With PBE+D3(BJ), we obtain for a sheet of CdI2 an electron effective mass of 0.70 m₀.
With DFT (PBEsol), we obtain for C (Fd-3m) a Hill-averaged shear modulus G_H of 528.6 GPa, an E_Hill of 1139 GPa, an elastic constant C11 of 1069 GPa, an elastic constant C12 of 139.0 GPa and an elastic constant C44 of 575.9 GPa. When it is measured, the shear modulus is 535.7 GPa (295 K, Voigt-Reuss-Hill average of measured elastic constants), the Young's modulus is 1000 GPa (diamond, 298 K), the C11 is 1079 GPa (diamond, single crystal, 298 K), the C12 is 124 GPa (diamond, single crystal, 298 K, adiabatic) and the C44 is 576 GPa (diamond, 300 K).
Calculations on Zn4GeSiO8 (I-4) (-1% uniaxial strain along [110]) with DFT (PBE) yield a total energy per atom referenced to zero strain of 0.437 meV/atom and a uniaxial normal stress (compression negative) of -1.145 GPa.
Calculations on L10 FeNi (P4/mmm, tetragonal) with MS2 yield a net spin moment of 1.70 μB per atom. Experimentally, FeNi (alloy, Fm-3m) has a saturation moment per atom of 1.64 μB (magnetic induction).
With AM05, we obtain for Ta₅As₄ (I4/m, tetragonal) a heat of formation of -0.53 eV per atom.
With PET-MAD-S 1.6 (machine-learned potential), we obtain for ordered Mg₀.₅Hg₀.₅Se₀.₇₅Te₀.₂₅ (Cm, monoclinic) a heat of formation of -0.79 eV per atom.
Calculations on LaSi (Cmcm, orthorhombic) with r2SCAN meta-GGA yield a volume of 25.9 Å³/atom. Measurements on LaSi (Pnma) find a volume of 25.16 Å³/atom (diffraction).
Calculations on GaAlNP (Pmm2, orthorhombic) with DFT (PBEsol) yield a bulk modulus B_0 of 122 GPa.
Calculations on MoReS₄ (P6̄m2, hexagonal) with rev-vdW-DF2 yield a volume of 17.9 Å³/atom.
With r2SCAN meta-GGA, we obtain for Pb₂PTaO₆ (Amm2, orthorhombic) a harmonic average of the effective mass of holes over crystal directions of 0.812 m₀.
With DFT (PBE), we obtain for Ti₄CrFe₂Co (R3m, rhombohedral) a heat of formation of -0.31 eV per atom.
Calculations on Si₈C₇Ge (Pm, monoclinic) (biaxially strained by +2% in the (100) plane) with PET-OMat-S (machine-learned potential) yield a total energy per atom referenced to zero strain of 11.01 meV/atom and a mean in-plane normal stress in the tension-positive convention of 7.402 GPa.
Calculations on ordered KSn₀.₅Ge₀.₅Cl₃ (Pm, monoclinic) (+1.5% (100) biaxial strain, out-of-plane dimension fixed) with HSE06@PBE yield a computed lowest direct bandgap of 3.960 eV.
Calculations on TiNbO₄ (I4̄m2, tetragonal) with r2SCAN meta-GGA (remark: doubtful: it includes the strain energy of another functional's geometry) yield a heat of formation of -2.95 eV per atom.
With DFT (PBEsol), we obtain for ScYGa₂O₆ (R32, rhombohedral) (pressure: 4.5 GPa) an a of 5.325 Å, a lattice parameter c of 12.68 Å, a ρ of 5.908 g cm⁻³, an average nearest-neighbor distance of 1.975 Å and an average nearest-neighbor distance at the 6-coordinate Ga site of 1.950 Å.
Calculations on Ta₄Nb₃C₇ (R3̄m, rhombohedral) (+2% (0001) biaxial strain, out-of-plane dimension fixed) with DFT (PBE) yield a computed electronic band gap of 0.00 eV.
Calculations on an atomically thin sheet of PbSnS₂ (isotropic in-plane strain of -0.75%) with DFT (PBEsol) yield an electron effective mass of 0.19 m₀.
Calculations on B3 ZnO with PBEsol+D3 yield a Hill-averaged shear modulus G_H of 34.06 GPa, an E_Hill of 94.75 GPa, an elastic constant C11 of 164.3 GPa, an elastic constant C12 of 135.0 GPa and an elastic constant C44 of 59.26 GPa. Experimentally, ZnO (P63mc) has a shear modulus of 44.2 GPa and a Young's modulus of 123.5 GPa (ceramic, pore-free).
Calculations on VO₂ (Imma, orthorhombic) with AM05 yield a maximum atom-resolved spin moment of 0.965 μB.
Calculations on B₄AlNAs₄ (R3m, rhombohedral) (with the lattice vectors of B₄AlNP₄) with DFT (PBEsol) yield a frequency of the lowest Γ-point optical mode (negative values denote imaginary frequencies) of 78.50 cm⁻¹.
Calculations on PtNi3Si4 (Pm) (-3% uniaxial strain along [010]) with DFT (PBE) yield an a of 5.332 Å, a lattice parameter b of 3.334 Å, a lattice parameter c of 5.836 Å, a ρ of 7.741 g cm⁻³, an average nearest-neighbor distance of 2.322 Å and a smallest first-neighbour distance of platinum of 2.389 Å.
With DFT (PBEsol), we obtain for W₂CO (Cc, monoclinic) an average DOS within approximately ±0.4 eV of the Fermi level of 0.429 states/eV per atom.
Calculations on Hg4Se3S (P-43m) (-2.4% biaxial strain in the (001) plane) with DFT (PBEsol) yield a volume of 27.7 Å³/atom.
Calculations on InAlBi2 (R3m) (on the lattice of InAlSb2) with DFT (PBEsol) yield a bulk modulus B_0 of 58 GPa.